{"formula": "LiAlS2", "sg": "P3m1", "case": "cadmium dopant on an aluminum site (Cd_Al), site fraction 1/9", "xc": "SevenNet-l3i5 (machine-learned potential)", "ΔE_sub [eV]": 1.2}
{"formula": "TiTa2W3", "sg": "P2/m", "case": "(100) surface, 5.6 Å film", "xc": "GGA-PBE", "calculated bandgap [eV]": 0.0}
{"formula": "BiSb5Te9", "sg": "Cm", "case": "freestanding sheet, number of layers: 1", "xc": "PBE+D3(BJ)", "average nearest-neighbor distance ⟨d_NN⟩ [Å]": 3.024, "vertical distance between the top and bottom atoms [Å]": 7.494, "cell parameter a [Å]": 4.253, "cell parameter along the b axis [Å]": 22.14}
{"formula": "TaNb2N3", "sg": "P-62m", "case": "(10-10) surface, 13.4 Å film", "xc": "GGA-PBEsol", "E_vac − E_F [eV]": 4.1}
{"formula": "rock salt HfC(110) surface", "sg": "Fm-3m", "case": "14.5-Å-thick slab", "xc": "DFT-LDA", "E_vac − E_F [eV]": 3.9, "observed": "HfC (Fm-3m): work function 3.4 eV"}
{"formula": "TiTaRu2", "sg": "P4/mmm", "case": "(110) surface, 6.5 Å film", "xc": "r²SCAN", "E_vac − E_F [eV]": 4.6}
{"formula": "NaLiTaNbO6", "sg": "R3", "xc": "HSE06@PBE", "calculated bandgap [eV]": 5.1}
{"formula": "ordered Si0.5Sn0.5(11-20) surface", "sg": "R-3m", "case": "slab thickness 4.2 Å, H-passivated", "xc": "GGA-PBE", "calculated bandgap [eV]": 1.7}
{"formula": "LaCu2Si2(100) surface", "sg": "I4/mmm", "case": "4.1-Å-thick slab", "xc": "PET-MAD-S 1.6 (machine-learned potential)", "γ_surf [J m⁻²]": 1.5}
{"formula": "ordered NiAs0.5Sb0.5(11-20) surface", "sg": "P-6m2", "case": "5.6-Å-thick slab", "xc": "MACE-MPA-0 (machine-learned potential)", "γ_surf [J m⁻²]": 0.9}
{"formula": "Ti3MnO8", "sg": "P63mc", "case": "neutral manganese on the titanium site (Mn_Ti), 24 atoms per supercell", "xc": "GGA-PBE", "avg. 1NN radial relaxation around the defect (+ outward, − inward) [Å]": -0.031, "maximum host-atom displacement [Å]": 0.067}
{"formula": "GaAl2AsSb2", "sg": "Cm", "case": "neutral aluminum vacancy (V_Al), 30-atom simulation cell, with respect to the elemental phases", "xc": "GGA-PBEsol", "remark": "doubtful", "formation energy E_f [eV]": 2.4}
{"formula": "CrFeTe2", "sg": "P-3m1", "xc": "AM05", "net magnetization [μB per atom]": 1.0}
{"formula": "PdPtSe2S2", "sg": "P-1", "xc": "DFT-LDA", "remark": "doubtful: it includes the strain energy of another functional's geometry", "formation energy per atom [eV atom⁻¹]": -0.3}
{"formula": "TiMoS2Se2", "sg": "P-6m2", "xc": "PBE+D3(BJ)", "cell parameter a [Å]": 3.293, "lattice parameter c [Å]": 12.04}
{"formula": "β-Si3N4", "xc": "revPBE+D3(BJ)", "V/N [A^3/atom]": 10, "observed": "volume 10.39 Å³/atom (200 K, diffraction)"}
{"formula": "Na6O2BrCl", "sg": "Fm-3m", "case": "S substituting for Cl, 1 in 4", "xc": "GGA-PBEsol", "cell spin magnetic moment [μB]": 0.997, "largest atomic spin magnetic moment [μB]": 0.130}
{"formula": "body-centered cubic W", "case": "hafnium at a substitutional site (Hf_W), site fraction 1/32", "xc": "r²SCAN", "DOS within ~0.4 eV of E_F [states/eV per atom]": 0.386}
{"formula": "LaCu2Ni3", "sg": "P6/mmm", "xc": "GGA-PBEsol", "V/N [A^3/atom]": 14}
{"formula": "LaNi2P2", "sg": "I4/mmm", "xc": "GGA-PBEsol", "V/N [A^3/atom]": 15, "observed": "volume 15.47 Å³/atom (diffraction)"}
{"formula": "TaSiC2", "sg": "P63mc", "case": "neutral carbon vacancy (V_C) (4-fold site), 32 atoms per supercell", "xc": "GGA-PBEsol", "DOS within ~0.4 eV of E_F [states/eV per atom]": 0.310}
{"formula": "Hf3TaNb2N6", "sg": "P3m1", "case": "neutral hafnium vacancy (V_Hf) (site 3 of 3), 48-atom simulation cell, with respect to the elemental phases", "xc": "PET-OMat-S (machine-learned potential)", "formation energy E_f [eV]": 2.7}
{"formula": "ScY2AlO6(11-20) surface", "sg": "P-6m2", "case": "3.5-Å-thick slab", "xc": "MACE-MPA-0 (machine-learned potential)", "γ_surf [J m⁻²]": 0.8}
{"formula": "defect chalcopyrite CdIn2Se4", "sg": "I-4", "xc": "rSCAN", "remark": "doubtful: it includes the strain energy of another functional's geometry", "formation energy per atom [eV atom⁻¹]": -0.7}